First-principles data

formula	symmetry	case	experiment	method	remark	result
LaRhCo2	R-3m	-	-	r²SCAN	-	volume 19.2 A^3/atom
trigonal InSbCl₆	P312, #149	-	-	rVV10	-	lowest Γ-point phonon frequency excluding acoustic modes (imaginary reported as negative) 30.01 cm-1
trigonal HgMg₃Se₃Te	P3m1, #156	-	-	M06-SX	-	calculated smallest direct gap 1.410 eV
tetragonal Ti₄IrAg	P4/mmm, #123	-	-	HSE	without LO-TO splitting	maximum zone-center phonon frequency (no LO-TO splitting) 369 cm-1
trigonal Sn₂WS₅Se	P3m1, #156	-	-	rVV10	-	average DOS within approximately ±0.2 eV of the Fermi level 0.246 states/eV per atom; arithmetic mean of the Voigt and Reuss shear moduli 23.26 GPa; Young's modulus (Voigt–Reuss–Hill average) 58.64 GPa; C11 128.2 GPa; C12 35.49 GPa; C13 15.94 GPa
rhombohedral HfSTe	R-3m, #166	-	-	rev-vdW-DF2	-	average DOS within approximately ±0.2 eV of the Fermi level 0.217 states/eV per atom
tetragonal VMnGa	I4mm, #107	-	-	MACE-MPA-0 (machine-learned potential)	-	formation energy -0.25 eV atom⁻¹
monoclinic LuFCl₂	C2/c, #15	pressurized to 16 GPa	-	SCAN	-	calculated smallest direct gap 5.313 eV
6H-silicon carbide	-	biaxially strained by +3% in the (11-20) plane	unstrained SiC (3C (zinc blende), F-43m): highest zone-centre phonon = 797.5 cm⁻¹ (292 K, FTIR reflectance)	GGA-PBEsol	without LO-TO splitting	maximum zone-center phonon frequency (no LO-TO splitting) 870 cm-1
Ga4Al4TeSe7	P3m1	+2% uniaxial strain along [11-20], other dimensions held	-	r2SCAN+D3(BJ)	-	average nearest-neighbor distance 2.468 angstrom; min. Ga–1NN distance 2.423 angstrom; d_max from Ga to its first coordination shell 2.599 angstrom
tetragonal RbMgBi	P4/nmm, #129	biaxially strained by -1.5% in the (110) plane	-	mBEEF	-	volume 35.6 A^3/atom
monoclinic Ti₂TaW₅	C2/m, #12	-	-	r²SCAN	-	average DOS within approximately ±0.4 eV of the Fermi level 0.860 states/eV per atom; arithmetic mean of the Voigt and Reuss shear moduli 74.19 GPa; Young's modulus (Voigt–Reuss–Hill average) 201.9 GPa; maximum zone-centre phonon frequency ω_max of the modelled cell 295.7 cm-1; ΔH_mix relative to TiW₃ (Immm) and TiTa₃ (Immm) 8.851 meV/atom; polycrystalline Poisson's ratio ν (Hill average) 0.361
orthorhombic ZnIn₂O₄ (zinc indate)	Imma, #74	-	-	r²SCAN	-	lowest Γ-point phonon frequency excluding acoustic modes (imaginary reported as negative) 95.32 cm-1; average κL at room temperature 11.75 W/(m·K); κl,avg (300 K, no isotope scattering) 11.81 W/(m·K)
MgAu2SiTe4	I-42m	-	-	mBJ	-	calculated smallest direct gap 0.536 eV
tetragonal RhCu₂	I4/mmm, #139	-	-	DFT-LDA	-	ρλ figure of merit for basal-plane transport 5.492 10⁻¹⁶ Ω m²; ρ × λ parallel to the c axis 12.16 10⁻¹⁶ Ω m²
tetragonal MnPtO₄	I4₁md, #109	-	-	vdW-DF-C09	not the ground state	net magnetization 0.47 μ_B/atom
orthorhombic Cs₂P₂SO₅	Imm2, #44	biaxially strained by +1% in the (001) plane	-	HISS	-	calculated smallest direct gap 6.272 eV
rhombohedral BaPbI	R-3m, #166	uniaxial strain ∥ [11-20]: +1%	-	r2SCAN+D3(BJ)	-	lowest Γ-point phonon frequency excluding acoustic modes (imaginary reported as negative) 36.15 cm-1
YLu2ScO6	P1	-	-	GGA-PBEsol	-	static relative permittivity 13.4
trigonal Rh₂Ga₂Ge	P-3m1, #164	keeping the Co₂Ga₂Ge lattice	-	PBEsol+SOC	-	average DOS within approximately ±0.2 eV of the Fermi level 0.368 states/eV per atom
orthorhombic BaAgInGa₂	Imm2, #44	-	-	GGA-PBEsol	-	average DOS within approximately ±0.2 eV of the Fermi level 0.395 states/eV per atom; arithmetic mean of the Voigt and Reuss shear moduli 26.38 GPa; Young's modulus (Voigt–Reuss–Hill average) 68.06 GPa; direction-averaged Drude plasma frequency 5.301 eV; direction-averaged ρλ 14.16 10⁻¹⁶ Ω m²; polycrystalline Poisson's ratio ν (Hill average) 0.290
TaNbMo8	Cmmm	-1% biaxial strain in the (001) plane	-	r2SCAN+SOC	-	volume 15.9 A^3/atom
CsTaF6	Fm-3m	-	-	GGA-PBEsol	-	bulk modulus B0 12 GPa
rhombohedral Mg₂AsH	R-3m, #166	-	-	vdW-DF	-	volume 23.2 A^3/atom